First-principles data

| compound | space group | case | measured | method | remark | result |
|---|---|---|---|---|---|---|
| Cs₂Cu₂HfSe₄ | C222, no. 21 | - | - | r2SCAN | doubtful | hole mass (harmonic mean over directions) 2.200 m_e |
| Ge₄Ni₂Pt₅ | P3m1, no. 156 | - | - | mBEEF | - | density of states within about 0.4 eV of the Fermi level 0.363 states/eV per atom |
| CuMgRuZn | Pmmm, no. 47 | +1.2% biaxial strain in the (001) plane | - | r2SCAN | - | volume 13.9 Å³ per atom |
| CaPtO3 | Cmcm | +2.25% shear strain between [100] and [010] | - | TASK | - | mean electron mass 1.19 electron masses |
| CGaTi₂ | R3m, no. 160 | -2% uniaxial strain along [1-100] | - | HSE06 | - | density of states within about 0.2 eV of the Fermi level 0.222 states/eV per atom; mean Fermi velocity 6.005 10⁵ m/s; energy relative to the unstrained cell 5.429 meV/atom; uniaxial stress, positive in tension -6.545 GPa |
| CoNbV₄ | F-43m, no. 216 | - | - | r²SCAN+rVV10 | - | density of states within about 0.2 eV of the Fermi level 0.786 states/eV per atom; spin polarisation near the Fermi level 15.83 %; largest spin moment on one atom 1.948 μB |
| B₆Y | Pm-3m, no. 221 | +2% uniaxial strain along [111] | - | PBEsol | - | volume 9.7 Å³ per atom |
| CdHg₃S₂Se₂ | R-3m, no. 166 | - | - | r2SCAN | - | energy of formation -0.22 eV per atom |
| C₁₂H₁₂Cl₄AgN₂ | P-1, no. 2 | - | - | N12 | doubtful: it includes the strain energy of another functional's geometry | energy of formation -0.19 eV per atom |
| B6P5As | Cm | +2.25% shear strain between [001] and [010] | - | HSE06 | - | calculated smallest direct gap 2.116 eV |
| CsF₄Sb | C2, no. 5 | on the lattice of CsAsF4 | - | SCAN+rVV10 | - | calculated band gap 4.69 eV |
| Br₄Cl₂Cs₂Te | I4/mmm, no. 139 | - | - | PET-OMat-S+D3(BJ) (machine-learned potential) | without LO-TO splitting | top optical phonon 246 cm⁻¹ |
| HgGaSbSe | R3m | on the lattice of HgGaSbTe | - | r2SCAN | - | mean distance to the nearest neighbour 2.629 Å; mean distance from the Se site to its 4 nearest neighbours 2.760 Å |
| Lu₅OSe₄ | I4/mmm, no. 139 | - | - | r2SCAN | - | density 9.690 g/cm³; mean distance to the nearest neighbour 2.587 Å; lattice constant a 3.846 Å; lattice constant c 27.96 Å; mean distance from the O site to its 6 nearest neighbours 2.536 Å |
| Ca2CdO3 | Immm | on the lattice of Ca2MgO3 | - | r2SCAN | - | calculated smallest direct gap 3.708 eV |
| HfZr3Si8 | Cm | Cm order | - | HSE06 | - | calculated band gap 0.00 eV |
| LaPSZn | R-3m, no. 166 | - | - | B3PW91 | - | calculated band gap 1.27 eV |
| BaSrCu2O8 | P1 | - | - | LMBJ | - | calculated smallest direct gap 1.752 eV |
| In₄O₉Y₂ | Cm, no. 8 | +2% biaxial strain in the (001) plane | - | HSE06 | - | calculated smallest direct gap 3.018 eV |
| Sr2CdAuZn4 | Pm | - | - | r2SCAN | - | density of states within about 0.2 eV of the Fermi level 0.527 states/eV per atom |
| Pb₂SnTe₄Zn | R-3m, no. 166 | - | - | SevenNet-0 (machine-learned potential) | - | volume 31.6 Å³ per atom |
| Sc4In3N7 | I4/mmm | I4/mmm order with 19% unlike pairs | - | TPSS | - | calculated band gap 0.18 eV |
| Au₂Cr₂O₇ | C2/m, no. 12 | - | - | SevenNet-0 (machine-learned potential) | doubtful: it relaxed to a cell whose proportions differ from the given one's by over 8% | shear modulus (Hill average) 13.79 GPa; Young's modulus (Hill average) 35.30 GPa; Poisson's ratio (Hill average) 0.280; longitudinal speed of sound in a polycrystal 2.797 km/s; transverse speed of sound in a polycrystal 1.546 km/s; elastic Debye temperature 203.7 K |
| Se₂Ta | P-6m2, no. 187 | +1.5% biaxial strain in the (0001) plane | unstrained Se2Ta (P63/mmc): band gap = 0 eV (a metal, no gap) | rev-vdW-DF2 | - | calculated band gap 0.00 eV |
| NbPtTa | P4/nmm, no. 129 | - | - | r2SCAN | - | reflectance at 589 nm 51.73 %; refractive index at 589 nm 3.623; extinction coefficient at 589 nm 2.941; refractive index at 193 nm 1.457; extinction coefficient at 193 nm 2.862 |
| GaIrLaSi | Cmcm, no. 63 | - | - | r2SCAN | - | bulk modulus 113 GPa |
| sodalite-type Al₆O₁₂Sr₄Te | - | - | - | r2SCAN | - | mean electron mass 0.38 electron masses |
| Mn2AlInN | P4/mmm | - | - | PBEsol | - | net moment 1.06 μB per atom |
| Au₂KP | I-42d, no. 122 | +0.75% biaxial strain in the (001) plane | - | TPSS | doubtful | mean electron mass 0.15 electron masses |
| CdS | P4₂/mnm, no. 136 | - | CdS (P63mc): band gap = 2.58 eV (at 1.3 K) | DD-r²SCANH | - | calculated band gap 2.68 eV |
| A15 GeV₃ | Pm-3n, no. 223 | -1.5% uniaxial strain along [110] | - | r2SCAN | - | density of states within about 0.2 eV of the Fermi level 1.367 states/eV per atom; energy relative to the unstrained cell 1.331 meV/atom; uniaxial stress, positive in tension -2.257 GPa |
| PtS₄Sn | Imma, no. 74 | on the lattice of SnPtSe4 | - | HSE12s | - | calculated smallest direct gap 2.028 eV |